First-principles data

Mg$_6$Sn$_2$Ge (space group P$\bar{3}$m1) by r2SCAN => V/N 24.3 A^3/atom
D022 MoNi3 (space group I4/mmm) by PBE => V/N 11.9 A^3/atom [experiment: MoNi3 (Pmmn): volume = 11.90 Å³/atom (diffraction)]
ScRe$_2$O$_6$ (space group P4$_2$/mnm) by r2SCAN => V/N 11.4 A^3/atom
TlCdVO$_4$ (space group Cc) by r2SCAN => V/N 18.0 A^3/atom
Gd$_2$Zn$_6$Ge$_3$ (space group P$\bar{6}$2m) by r2SCAN => V/N 18.0 A^3/atom [experiment: volume = 18.29 Å³/atom (diffraction)]
Li$_4$UO$_5$ (space group I4/m) by r2SCAN => V/N 9.9 A^3/atom
Zr$_9$Be$_8$Si$_4$Te$_3$ (space group Cm) by r2SCAN => V/N 16.7 A^3/atom
divanadium hydride (V$_2$H) (space group I4$_1$/amd) by r2SCAN => V/N 9.5 A^3/atom
LiPt$_2$Ga$_4$ (space group P4/mmm) by r2SCAN => V/N 15.6 A^3/atom
CaTm$_4$C$_2$O$_3$ (space group R$\bar{3}$m) by r2SCAN => V/N 14.3 A^3/atom
Cd2GeSe4 (space group I-4) by HSEsol => V/N 26.1 A^3/atom
matlockite-type lead fluorobromide by r2SCAN => V/N 22.5 A^3/atom [experiment: volume = 22.10 Å³/atom (diffraction)]